DFT (PBEsol) gives CoV₂Se₄ (C2/m) a V/N of 16 Å^3/atom.
r²SCAN+rVV10 gives Rb₃Cu₈Se₆ (C2/m) a V/N of 21 Å^3/atom. Experiment gives it a volume of 21.53 Å³/atom (diffraction).
DFT (r2SCAN) predicts that CuNiSbS3 (P212121) has a V/N of 19 Å^3/atom.
r²SCAN0 predicts that Y₈TcSi₇O₂₈ (Cm) has a V/N of 13 Å^3/atom.
r²SCAN+rVV10 gives La₂N₂S (C2/c) a V/N of 19 Å^3/atom.
hybrid DFT (HSE06) gives zircon-type LuPO₄ (I4₁/amd) a V/N of 12 Å^3/atom. In the lab, it shows a volume of 11.40 Å³/atom (diffraction).
DFT (r2SCAN) gives MnBe₇Sn₈Sb₁₆ (I-4) a V/N of 29 Å^3/atom.
rev-vdW-DF2 predicts that NbSe₅ (Cmcm) has a V/N of 25 Å^3/atom.
DFT (r2SCAN) gives RbAsO2 (Pbcm) a V/N of 20 Å^3/atom. Experimentally, it has a volume of 19.13 Å³/atom (diffraction).
r²SCAN+rVV10 gives ordered As₂Te₁.₅S₁.₅ (Cm) a V/N of 26 Å^3/atom.
r²SCAN+rVV10 predicts that CaB₂C₆ (Fmm2) has a V/N of 11 Å^3/atom.
DFT (r2SCAN) gives Na₂SnSe₃ (P2₁/c) a V/N of 28 Å^3/atom.
r²SCAN+rVV10 gives Ge₁₃Sb₁₃OTe₃₂ (P1) (NM calculation) a V/N of 31 Å^3/atom.
r²SCAN+D4 predicts that AgHgBr₃ (P2₁/m) has a V/N of 29 Å^3/atom.
DFT (r2SCAN) gives TmCuAl (P-62m) a V/N of 18 Å^3/atom.
DFT (r2SCAN) gives SrNb₂O₄ (Pbcm) a V/N of 13 Å^3/atom.